{"compound": "CaLa2S4", "space_group": "I-42d", "system": "-2% biaxial strain in the (001) plane", "method": "PBEsol", "volume [Å³/atom]": 22}
{"compound": "w-AlN", "method": "GW (G0W0@PBE)", "computed band gap [eV]": 5.6, "experiment": "band gap = 6.2 eV (2H, direct)"}
{"compound": "BaCuRuAs2", "space_group": "I-4m2", "method": "PBE", "volume [Å³/atom]": 22}
{"compound": "Mg2Zn3O5", "space_group": "R3m", "system": "-1% uniaxial strain along [0001]", "method": "PBE", "volume [Å³/atom]": 12}
{"compound": "PdCo3Si4", "space_group": "R3", "method": "MACE-MPA-0 (machine-learned potential)", "ΔH_f [eV per atom]": -0.5}
{"compound": "Ga2CS", "space_group": "P3m1", "method": "LDA", "hole effective mass m_h* harmonically averaged over directions [m_e]": 0.355}
{"compound": "CdMnZnS3", "space_group": "Imm2", "method": "PBEsol", "remark": "not the ground state", "net spin moment [μB per atom]": 0.8}
{"compound": "ordered Ge0.2Si0.8", "space_group": "C2/m", "system": "+1% uniaxial strain along [010]", "method": "PBE", "hole effective mass m_h* harmonically averaged over directions [m_e]": 0.195, "elastic strain energy [meV per atom]": 0.956, "stress along the uniaxial loading direction (positive for tension) [GPa]": 1.484}
{"compound": "zinc-blende ZnS", "method": "PET-MAD-S 1.6 (machine-learned potential)", "volume [Å³/atom]": 20, "experiment": "volume = 19.84 Å³/atom (diffraction)"}
{"compound": "CrFeCo4Ge2", "space_group": "R-3m", "method": "PBEsol", "volume [Å³/atom]": 11}
{"compound": "MnNi", "space_group": "R-3m", "method": "rVV10", "remark": "not the ground state; doubtful", "N(E) within ~0.2 eV of E_F [states/eV per atom]": 1.798, "Fermi velocity averaged over the Fermi surface [10⁵ m/s]": 2.617}
{"compound": "Mg2CdZnSe4", "space_group": "C2/m", "method": "PBEsol", "computed band gap [eV]": 0.4}